According to HSE06@PBE, trigonal LaYO₃ (P3m1) has a calculated Eg^dir of 6.314 eV.
According to HSE06@PBE, a monoclinic In₂AlP₃(010) slab (Cc) (6.1 Å thick) has a calculated Eg^dir of 1.470 eV.
According to HSE06@PBE, monoclinic Ga₂Al₃Sb₅ (C2) has a calculated Eg^dir of 1.603 eV.
At the HSE06 level, the (11-20) surface of Zn2STe (P3m1) (4.0 Å film) shows a calculated Eg^dir of 3.912 eV.
According to PBE+D3, an isolated sheet of Janus SnSSe (1-layer) has a calculated Eg^dir of 1.409 eV.
At the PBE level, trigonal CuI (P3m1) shows a calculated Eg^dir of 1.576 eV. In the lab, CuI (F-43m) shows a band gap of 2.95 eV.
According to r²SCAN, a zinc-blende AlAs(110) slab (18.1 Å thick) has a calculated Eg^dir of 1.835 eV. Measurements on bulk AlAs (F-43m) find a smallest direct gap of 3.0 eV (approximate).
At the PBEsol level, the (11-20) surface of GaSbP6 (R3m) (7.3 Å film) shows a calculated Eg^dir of 0.583 eV.
At the PBE0@PBE level, monoclinic AlNbO4 (C2/m) shows a calculated Eg^dir of 6.452 eV.
At the PBE level, the (11-20) surface of In2NP (P3m1) (5.7 Å film) shows a calculated Eg^dir of 0.661 eV.
According to PBE, monoclinic Pb₇S₆Se (C2/m) has a calculated Eg^dir of 0.480 eV.
According to LDA, MgZn2Te3 (Imm2) has a calculated Eg^dir of 1.351 eV.